compound & space group & functional & atomic volume [Å³/atom] & observed \\
\hline
Zr2CoP2 & P63/mmc & DFT (r2SCAN) & 16.0 & - \\
BaMg$_{2}$Au$_{2}$Ga$_{2}$ & R-3m & DFT (r2SCAN) & 23.2 & - \\
RaVSeS$_{2}$ & Amm2 & r2SCAN+rVV10 & 23.9 & - \\
LaPd$_{5}$As & P4/mmm & DFT (r2SCAN) & 17.8 & - \\
NbCrSi & Pnma & DFT (r2SCAN) & 14.7 & - \\
ScHf$_{2}$ZnN & P4/mmm & DFT (r2SCAN) & 16.6 & - \\
C$_{5}$H$_{5}$N$_{9}$O$_{6}$ & P-1 & r2SCAN+rVV10 & 10.2 & volume 10.58 Å³/atom (107 K, diffraction) \\
Cs$_{2}$CuI$_{2}$Br$_{4}$ & I4/mmm & r2SCAN+rVV10 & 35.4 & - \\
Sr2Zn2Si3 & Cmcm & DFT (r2SCAN) & 21.1 & - \\
Pd$_{4}$AgGa & Cmmm & DFT (r2SCAN) & 15.1 & - \\
Y3Au4Si4 & Immm & DFT (r2SCAN) & 19.0 & - \\
La2Au3Ga6 & P-62m & DFT (r2SCAN) & 21.0 & - \\
NaInSeS & I212121 & r2SCAN+rVV10 & 27.4 & - \\
Ti$_{2}$VAuN & P4/mmm & DFT (r2SCAN) & 13.6 & - \\
Sc6RhSn2 & P-62m & DFT (r2SCAN) & 22.4 & - \\
Mn$_{3}$Ga$_{2}$Al$_{2}$ & C2/m & DFT (r2SCAN) & 14.1 & - \\
Zr$_{2}$Ni$_{2}$Sn & P4$_{2}$/mnm & DFT (r2SCAN) & 17.0 & Zr2Ni2Sn (P4/mbm): volume 17.05 Å³/atom (diffraction) \\
Nb$_{4}$GaC$_{2}$ & R-3m & DFT (r2SCAN) & 14.4 & - \\
La$_{2}$MnAgC & P4/mmm & DFT (r2SCAN) & 22.6 & - \\
KCo2RhCl8 & R-3 & r2SCAN+U+rVV10 & 23.4 & - \\
Ti2VMo & Fm-3m & DFT (r2SCAN) & 15.9 & - \\
PdPt$_{2}$Au$_{8}$ & C2/m & DFT (r2SCAN) & 16.8 & - \\
K2Zn3AcF12 & R-3m & DFT (r2SCAN) & 14.9 & - \\
AlPoI & P2$_{1}$/c & r2SCAN+rVV10 & 37.3 & - \\
Ti$_{8}$Mo$_{2}$Os & C2/m & DFT (r2SCAN) & 16.2 & - \\
YIrInGa$_{4}$ & P4/mmm & DFT (r2SCAN) & 19.0 & - \\
Ca$_{3}$Y$_{2}$ScTe$_{6}$ & C2/m & r2SCAN+rVV10 & 29.5 & - \\
Ca$_{6}$FeN$_{5}$ & P6$_{3}$/mcm & DFT (r2SCAN) & 17.0 & - \\
Sc2FeIr5B2 & P4/mbm & DFT (r2SCAN) & 13.3 & volume 13.30 Å³/atom (diffraction) \\
TlNiSO$_{4}$ & P2$_{1}$/m & r2SCAN+U & 15.8 & - \\
Rb$_{3}$La$_{2}$AcSe$_{6}$ & C2/m & r2SCAN+rVV10 & 34.4 & - \\
Li4NiSeO6 & C2 & r2SCAN+U & 8.6 & - \\